DFT results

DFT (PBEsol) gives rock-salt zirconium(IV) carbide a calculated density of 6.740 g/cm^3, a mean NN distance of 2.334 Å, a lattice parameter along the a axis of 4.668 Å and an avg. NN distance at the Zr site (6 neighbors) of 2.334 Å. As measured, it has a density of 6.56 g/cm³ (fcc) and a = 4.685 Å. DFT (PBEsol) predicts that ordered Hf<sub>0.25</sub>Zr<sub>0.75</sub>N (space group P4/mmm, #123) has a K<sub>0</sub> of 273 GPa. DFT (PBEsol) gives rock-salt magnesium monosulfide (space group Fm-3m, #225) an atomic volume of 17 Å3/atom. In the lab, it shows a volume of 17.61 Å³/atom (diffraction). DFT (PBEsol) predicts that Si<sub>2</sub>As<sub>2</sub>O (space group Cmc2<sub>1</sub>, #36) has an atomic volume of 20 Å3/atom.